La2Ru2GeSi (space group P4mm), at 4 GPa by HSEsol → computed band-gap energy 0.0 eV
AgNa2BiBr6 (space group R3, rhombohedral) by r²SCAN+D3(BJ)-ATM → computed band-gap energy 2.7 eV
CsRbMgCdP2 (space group Pmm2, orthorhombic) by DD-r²SCANH → computed band-gap energy 1.9 eV
RuAl5 (space group Pmmm, orthorhombic) by HSE06 → computed band-gap energy 0.0 eV
ZrPb2 (space group P2_1/m, monoclinic) by vdW-DF-cx → computed band-gap energy 0.0 eV
Ca3AgMg2 (space group P4/mmm, tetragonal) by HSEsol → computed band-gap energy 0.0 eV
K3Na3SbAs2H3 (space group R3, rhombohedral) by r²SCAN+D3(BJ)-ATM → computed band-gap energy 1.2 eV
MgCdPt2O6 (space group R3) by r²SCANh → computed band-gap energy 2.1 eV
K2CaCdSb2 (space group P-4m2, tetragonal) by PBEsol → computed band-gap energy 0.8 eV
Co4AgRuAl4 (space group P2/m) by PBEsol → computed band-gap energy 0.0 eV
WMoGa (space group I4mm, tetragonal) by HSE06 → computed band-gap energy 0.0 eV
GaB2N2P (space group I-4m2, tetragonal), pressure: 3 GPa by HSE06 → computed band-gap energy 1.9 eV
GaAl3N4 (space group P-43m, cubic), +0.75% equibiaxial strain in (001) by RS-DDH → computed band-gap energy 4.9 eV [observed: Al0.75Ga0.25N (alloy, wurtzite, P63mc): band gap = 5.25 eV (film, 300 K, deep-UV photoluminescence)]
Cd3HgS2Se2 (space group R3m, rhombohedral) by PBEsol → computed band-gap energy 0.2 eV
Tl2NbIO6 (space group R3m, rhombohedral) by BEEF-vdW → computed band-gap energy 2.9 eV
BaMg2N2 (space group P-3m1, trigonal), pressure: 9 GPa by LDA → computed band-gap energy 0.8 eV
TiPtO4 (space group I4_1md, tetragonal) by HSE06 → computed band-gap energy 2.3 eV
Ni2GaZn (space group P6_3/mmc, hexagonal) by HISS → computed band-gap energy 0.0 eV
GaAl3PAs3 (space group Amm2, orthorhombic), +1.5% equibiaxial strain in (001) by HSE06 → computed band-gap energy 1.8 eV
HgZn2In2O6 (space group R3m, rhombohedral) by HSE06 → computed band-gap energy 1.3 eV
BeHgPb2As4 (space group I-42m) by HSEsol → computed band-gap energy 0.0 eV
magnesium telluride (space group Fm-3m, cubic), +1.5% equibiaxial strain in (111) by r2SCAN → computed band-gap energy 0.8 eV [observed: unstrained MgTe (zincblende, F-43m): band gap = 3.4 eV (direct, low temperature)]
Si2SnGe (space group Cc, monoclinic) by LDA → computed band-gap energy 0.4 eV
Cs2KCo3Se6 (space group C2/m, monoclinic), +2.4% biaxial strain parallel to (100), zero out-of-plane strain by AM05 → computed band-gap energy 0.4 eV